Calculated properties

Ta3Nb2C5 (I4/mmm), B substituting for C (next to 4 Nb and 2 Ta), 20% B by PBE -> average DOS within approximately ±0.4 eV of the Fermi level 0.339 states/eV per atom
MgZn3SSeTe2 (Pm) by PBEsol -> atomic volume 25 Å3/atom
HgZnSeTe (R3m), In-on-Zn substitution (In_Zn), 1 of 7 replaced by PBEsol -> lattice parameter a 4.347 Å, length of lattice vector c 21.27 Å, ⟨dNN⟩ (dopant site, 4-fold coordination) 2.768 Å, change in cell volume per atom 2.606 %
Mo4Se3Te5 (Pm), W-on-Mo substitution (W_Mo) (site 3 of 4), 1 of 8 replaced by PBE -> average DOS within approximately ±0.4 eV of the Fermi level 0.355 states/eV per atom
ThRu2B2 (Fddd), neutral B interstitial, 30-atom cell by r2SCAN -> maximum atomic displacement in the host lattice 0.858 Å
WSiC2 (P3m1), N-on-C substitution (N_C) (next to 4 Si), ε_biaxial = -0.5%, strain plane (0001) in the ordered-cell basis, doping level 1/16 by PBEsol -> lattice parameter a 3.077 Å, length of lattice vector c 11.14 Å, ⟨dNN⟩ (dopant site, 4-fold coordination) 1.921 Å, change in cell volume per atom 0.177 %
HfSTe (P3m1), neutral S antisite on the Te site (S_Te), 27-atom cell, μi = μi(pure element) by PBEsol (remark: doubtful: it includes the strain energy of another functional's geometry) -> formation energy E_f -1.3 eV
TlBiF4 (P-421m) by SevenNet-0 (machine-learned potential) -> Voigt–Reuss–Hill shear modulus 7.98 GPa, modulus of elasticity (Hill average) 22.08 GPa, C11 36.85 GPa, C12 26.75 GPa, C13 27.51 GPa, C33 53.31 GPa
L10 PdZn (P4/mmm) by PBEsol -> lattice parameter a 2.865 Å, length of lattice vector c 3.339 Å [observed: a = 2.899, c = 3.346 Å (diffraction)]
HfTiO4 (P-421m), (100) surface, 9.3 Å film by LDA -> ionization potential (IP) 7.9 eV
LiAgI2O6 (P3) by r2SCAN -> harmonic mean of the directional hole effective masses 1.833 m_0
La2ScInO6 (P21/c) by LDA (remark: doubtful: it includes the strain energy of another functional's geometry) -> alloy formation enthalpy from the Pnma parent compounds LaInO3 and LaScO3 -1.235 meV atom⁻¹
HfZr2CN2 (P-3m1), neutral N-on-C antisite, 24-atom cell, from the pure elements by rev-vdW-DF2 (remark: doubtful: it includes the strain energy of another functional's geometry) -> formation energy E_f -1.9 eV
W2CrMoO12 (Imm2) by r2SCAN (remark: doubtful: the cell and its end members may not have kept one structure) -> alloy formation enthalpy from the Imma parent compounds WMoO6 and WCrO6 5.504 meV atom⁻¹
Ca2Cl3Br(11-20) surface (P-6m2), slab thickness = 11.8 Å by r2SCAN -> surface energy per unit area 0.1 J/m^2
MoRe3S4Te4 (R3m), neutral S-on-Re antisite, 48-atom cell, from the pure elements by PBE (remark: doubtful: it includes the strain energy of another functional's geometry) -> formation energy E_f 3.1 eV
SrCdAlSi2(11-20) surface (P3m1), slab thickness = 8.6 Å by PBE -> work function Φ 4.0 eV
PtInGa (F-43m), Zn-on-In substitution (Zn_In), 1 of 8 replaced by PBEsol -> lattice parameter a 6.138 Å, ⟨dNN⟩ (dopant site, 4-fold coordination) 2.582 Å, change in cell volume per atom -1.366 %
GeSiO4(110) surface (C2221), slab thickness = 15.2 Å by PBEsol -> electron affinity (EA) 4.4 eV
BaSrZrTiO6 (F-43m) by PBE+U (remark: doubtful: the cell and its end members may not have kept one structure) -> alloy formation enthalpy from the R3m parent compounds BaSrTi2O6 and BaSrZr2O6 -6.183 meV atom⁻¹
SiGe (P1), neutral Si vacancy (V_Si) (site 4 of 6), 24-atom supercell, Ge-rich conditions by PBEsol -> formation energy E_f 2.5 eV
LiTiO2 (I41/amd) by r2SCAN -> calculated band gap 0.0 eV
SrSe2 (I4/mcm) by PBEsol -> lattice parameter a 6.345 Å, length of lattice vector c 7.955 Å
K3TaO8 (I-42m) by LDA -> calculated maximum gap around the Fermi energy 2.999 eV, calculated energy of the lowest unoccupied state relative to the highest occupied state 2.999 eV
Y3Ti3Al2C2 (P4mm) by r2SCAN -> average DOS within approximately ±0.4 eV of the Fermi level 0.639 states/eV per atom
HfPt3S3Se5 (Pm), freestanding sheet, 1 monolayer by HSE06 (remark: doubtful) -> ionization potential (IP) 5.9 eV
NbRuAl2 (I-4m2), Pt-on-Ru substitution (Pt_Ru), 1 of 8 replaced by PBE -> average DOS within approximately ±0.4 eV of the Fermi level 0.539 states/eV per atom
CsHgSb (P63/mmc), Te substituting for Sb, 1 in 8 by WC (remark: doubtful) -> total magnetic moment per cell 0.000 Bohr magnetons, largest atomic spin magnetic moment 0.000 Bohr magnetons
GeSi2C2Sn (I-4m2), neutral Ge antisite on the Si site (Ge_Si), cell size N_atoms = 30 by r2SCAN -> maximum atomic displacement in the host lattice 0.094 Å
fluorite-type SrF2(111) surface, slab thickness = 13.3 Å by HSEsol -> electron affinity (EA) 1.1 eV
NaAgIn2S4 (C2) by PBEsol -> calculated band gap 1.0 eV
GeSe2 (I-42d), (110) surface, 8.5 Å film by PBE -> ionization potential (IP) 6.1 eV